DFT results

La1 Ru2 Si1 (space group Cmcm) was studied in vdW-DF-cx, where its volume equals 18.6 Å³ per atom.
Within r²SCAN, N2 O3 Zr3 (space group Cmc2_1) is found to have a volume of 14.2 Å³ per atom.
Ge2ClF3 (space group P213) was studied in r²SCAN, where its volume equals 17.9 Å³ per atom.
beta-sulphur trioxide (space group P2_1/c) was studied in r²SCAN, where its volume equals 14.0 Å³ per atom. In experiments on it, the volume is 13.78 Å³/atom (diffraction).
silicon diselenide (space group I4_1/acd) was studied in r²SCAN, where its volume equals 27.9 Å³ per atom. Measurements on SiSe2 (Ibam) find a volume of 28.28 Å³/atom (diffraction).
Lu2Bi2Te2O9Cl2 (space group P1) was studied in r2SCAN+U, where its volume equals 16.4 Å³ per atom.
Mg23 S8 Sb2 Se15 (space group P1) was studied in HSEsol, where its volume equals 25.2 Å³ per atom.
Within r2SCAN+rVV10, NdRhO3 (space group P21/m) is found to have a volume of 12.0 Å³ per atom. In the lab, NdRhO3 (Pnma) shows a volume of 12.01 Å³/atom (294 K, diffraction).
BiV4O8(AsO4)3 (space group P-4) was studied in r2SCAN+rVV10, where its volume equals 11.7 Å³ per atom.
CsOH·3H2O (space group P2_1/c) was studied in r2SCAN+rVV10, where its volume equals 10.2 Å³ per atom. Experimentally, it has a volume of 10.76 Å³/atom (diffraction).
Na2Tb3Mg2Zr2B8 (space group P-3m1) was studied in r2SCAN+rVV10, where its volume equals 15.8 Å³ per atom.
Ga3 In8 Mg1 N8 Ni28 (space group Pm) was studied in revTPSS, where its volume equals 11.4 Å³ per atom.